Simulation summary

Calculations on Si6Ge5Sn [P3m1] with PET-OMat-S (machine-learned potential) yield a bulk modulus B of 68 GPa.
With SevenNet-l3i5 (machine-learned potential), we obtain for Sc2YAlO6 [P-6m2] a bulk modulus B of 161 GPa.
With SevenNet-0 (machine-learned potential), we obtain for LiAg2Cl6 [P321] a bulk modulus B of 21 GPa.
Calculations on GaAlP2 [R3m] with DFT (PBE) yield a bulk modulus B of 80 GPa.
Calculations on NbAl [P4/mmm] with MACE-MPA-0 (machine-learned potential) yield a bulk modulus B of 191 GPa.
Calculations on Zn2ScAl3O8 [R-3m] with SevenNet-0 (machine-learned potential) yield a bulk modulus B of 172 GPa.
Calculations on In2SiO5 [Pnma] with SevenNet-0 (machine-learned potential) yield a bulk modulus B of 120 GPa.
With Stillinger-Weber (force field), we obtain for Cd2SSe [P-4m2] a bulk modulus B of 57 GPa.
Calculations on Fe2AsSb [Amm2] with PET-OMat-S (machine-learned potential) yield a bulk modulus B of 102 GPa.
Calculations on B3BiAsSb [P3m1] with PET-OMat-S (machine-learned potential) yield a bulk modulus B of 97 GPa.
Calculations on In5AlAs6 [Cm] with MACE-MPA-0 (machine-learned potential) yield a bulk modulus B of 55 GPa.
Calculations on BaMgF2Br2 [Cm] with PET-MAD-S 1.6 (machine-learned potential) yield a bulk modulus B of 38 GPa.
Calculations on GaP [P63/mmc] with DFT (PBE) yield a bulk modulus B of 85 GPa. Experimentally, GaP (zincblende, F-43m) has a bulk modulus of 88 GPa.
Calculations on PdCd3 [Pm-3m] (on the lattice of PdAu3) with DFT (PBE) yield a bulk modulus B of 148 GPa.
Calculations on InGaN2 [P4/mmm] (in the InScN2 lattice) with PET-MAD-S 1.6 (machine-learned potential) yield a bulk modulus B of 131 GPa.
With DFT-LDA, we obtain for TlBi2 [P6/mmm] a bulk modulus B of 51 GPa.
With DFT (PBE), we obtain for Ti [P6/mmm] a bulk modulus B of 118 GPa. When it is measured, the bulk modulus is 107 GPa (equation of state from high pressure-temperature diffraction).
With DFT (PBE), we obtain for TiN [Fm-3m] (in the ScN lattice) a bulk modulus B of 113 GPa. As measured, unstrained TiN (cubic, Fm-3m) has a bulk modulus of 325 GPa.
With PET-OMat-S (machine-learned potential), we obtain for ScFeRh [Imma] a bulk modulus B of 109 GPa.
With rev-vdW-DF2, we obtain for rock-salt GeS [Fm-3m] a bulk modulus B of 66 GPa. When GeS (alpha-SnS type, Pnma) is measured, the bulk modulus is 40.7 GPa.
Calculations on Si3N2O3 [Cmc21] with MACE-MPA-0 (machine-learned potential) yield a bulk modulus B of 234 GPa.
With DFT (PBEsol), we obtain for GaBNP [P3m1] (in the InBNP lattice) a bulk modulus B of 73 GPa.
With DFT (PBEsol), we obtain for L12-ordered Fe3Pd a bulk modulus B of 185 GPa.
Calculations on rock-salt ZrN with DFT (PBE) yield a bulk modulus B of 254 GPa. Experiment gives ZrN (Fm-3m) a bulk modulus of 248 GPa.
With SevenNet-0 (machine-learned potential), we obtain for Ni8GeSi7 [Pm] a bulk modulus B of 161 GPa.
Calculations on cubic Heusler Mn3Ga with DFT (PBEsol) (remark: not the ground state) yield a bulk modulus B of 224 GPa.
With PET-OMAD-S (machine-learned potential), we obtain for cubic BP a bulk modulus B of 159 GPa. Experimentally, BP (F-43m) has a bulk modulus of 173 GPa (zinc blende, elastic measurements).
With DFT (PBE), we obtain for Hg3SSeTe [P3m1] a bulk modulus B of 40 GPa.
Calculations on Zr3PtSi4 [Pm] with SevenNet-0 (machine-learned potential) yield a bulk modulus B of 123 GPa.
With EAM (force field), we obtain for CoPd2Pt [P2/m] a bulk modulus B of 246 GPa.
Calculations on Ti6GaBSb [P-6] with SevenNet-0 (machine-learned potential) yield a bulk modulus B of 135 GPa.
With PET-OMat-S (machine-learned potential), we obtain for MoSiC2 [P63mc] a bulk modulus B of 199 GPa.